Computed values

Within B3LYP, C40 CrSi2 [P6222] is found to have a volume per atom of 11.8 Å³/atom. Experimentally, it has a volume of 12.02 Å³/atom (diffraction). spinel Ag2WO4 was studied in revPBE+D3 (remark: D3 may have made this false), where its lattice constant a equals 9.406 Å. When it is measured, a = 9.35 Å (powder). Within optB88-vdW, cubic RbCoF3 [Pm-3m] is found to have a lattice constant a of 4.133 Å. In experiments on it, a = 4.141 Å. tetragonal LuNi2B2C [I4/mmm] was studied in r²SCAN, where its volume per atom equals 10.4 Å³/atom. monoclinic Ba2V2Te2O11 [P2_1/m] was studied in GGA-PBE, where its theoretical E_gap equals 3.24 eV. Within RPBE, fluorite ThO2 is found to have a volume per atom of 15.0 Å³/atom. When ThO2 (Fm-3m) is measured, the volume is 14.63 Å³/atom (diffraction). PdIn [Pm-3m] was studied in r2SCAN+D4, where its volume per atom equals 17.3 Å³/atom. Within r2SCANh, CuFeSe2 [P-42m] is found to have a theoretical E_gap of 1.43 eV. Within BLYP, α-MoSi2 is found to have a second-order elastic constant C33 of 410 GPa, a second-order elastic constant C44 of 160 GPa and a second-order elastic constant C66 of 152 GPa. In experiments on it, the C33 is 514.5 GPa, the C44 is 207 GPa (C11b, single crystal, 0 K values) and the C66 is 200 GPa (C11b, single crystal, 0 K values). Within optB88-vdW, orthorhombic LaInO3 [Pnma] is found to have a lattice constant a of 5.995 Å, a b-axis lattice constant of 8.289 Å and a cell parameter along the c axis of 5.754 Å. When LaInO3 (Pnma) is measured, a = 5.722 Å (orthorhombic perovskite, a, setting, on the paper's own axes). rocksalt BaS (lattice parameters and atomic positions from r2SCAN+rVV10) was studied in DD-r2SCANH with spin-orbit coupling, where its theoretical E_gap equals 3.83 eV. In experiments on it, the band gap is 3.78 eV. Within r2SCAN+D4, cadmoindite (CdIn2S4) is found to have an εs of 12.4. When it is measured, the static permittivity is 17.